First-principles data

Compound; Space group; System; Functional; Refractive index n at 589 nm with electron-hole interaction; experiment
yttrium aluminum oxide (YAlO3); No. 167; (0001) biaxial strain, ε = +1.2%; HSE06+BSE; 2.083; unstrained YAlO3 (orthorhombic, Pnma): refractive index 1.938 (single crystal, at 589 nm, birefringent)
barium zirconium lead oxide (Ba2ZrPbO6); No. 225; [111] axis strained uniaxially by +0.5%; HSE06+BSE; 2.230; -
pyroxene-type BiGaO3; -; -; HSE06+BSE; 2.336; -
Al3P2As; No. 156; under an applied pressure of 2 GPa; HSE06+BSE; 3.155; -
CdLaLuSiO6; No. 146; -; HSE06+BSE; 2.133; -
CN; Pnnm; -; HSE06+BSE; 2.298; CN (Pbca): refractive index 1.462 (film, at 670 nm, 100 K, two-laser interferometry)
indium aluminum gallium oxide (InAl2GaO6); No. 8; -; G0W0+BSE; 1.815; -
zincblende ZnS; No. 216; sheared by +4.5% between the [110] and [001] axes; HSE06+BSE; 2.611; unstrained ZnS (zincblende, F-43m): refractive index 2.4 (300 K)